Simulation summary

With LDA, we obtain for SrTi₂GeO₆ (space group P4/mmm) (remark: doubtful) a hole mass (harmonic mean over directions) of 1.266 m_e. With PET-MAD-S 1.6 (machine-learned potential), we obtain for SnSiGe₂ (space group R3m) (-0.8% uniaxial strain along [0001]) a volume of 24.9 Å³/atom. With GFN1-xTB (tight binding), we obtain for Mo₃ReS₈ (space group Pmm2) (+3% uniaxial strain along [100]) (remark: doubtful: it relaxed to a cell whose proportions differ from the given one's by over 8%) a density of states within about 0.4 eV of the Fermi level of 0.223 states/eV per atom, an energy relative to the unstrained cell of 5.573 meV/atom and a uniaxial stress, positive in tension of 3.255 GPa. Calculations on C15 HfZn2 (space group Fd-3m) (+4.5% shear strain between [001] and [110]) with PBEsol yield a mean distance to the nearest neighbour of 2.667 Å, a shortest distance from Zn to its first shell of neighbours of 2.516 Å and a longest distance from Zn to its first shell of neighbours of 2.597 Å. With PBE, we obtain for FeS (space group P4/nmm) (remark: not the ground state) a density of states within about 0.2 eV of the Fermi level of 0.927 states/eV per atom, a mean Fermi velocity of 2.805 10⁵ m/s, a spin polarisation near the Fermi level of -42.13 %, a largest spin moment on one atom of 1.360 μB, a Drude plasma energy (mean over directions) of 4.493 eV and a Drude plasma energy (in the basal plane) of 5.446 eV. As measured, FeS (hexagonal) has an ordered moment of 4 μB (for Fe, neutron diffraction). Calculations on Ti₂Cd (space group I4/mmm) with TPSS yield an energy of formation of -0.08 eV/atom. With PET-OMat-S (machine-learned potential), we obtain for γ-ZrH (at 12 GPa) a volume of 12.0 Å³/atom. Measurements on ZrH (P42/mmc) at ambient pressure find a volume of 13.01 Å³/atom (diffraction). With PBE, we obtain for RhNiAl₂ (space group P4/mmm) (at 3 GPa) a lattice constant a of 2.945 Å, a lattice constant c of 5.833 Å, a density of 7.076 g/cm³, a mean distance to the nearest neighbour of 2.525 Å, a shortest distance from Ni to its first shell of neighbours of 2.507 Å and a longest distance from Ni to its first shell of neighbours of 2.507 Å.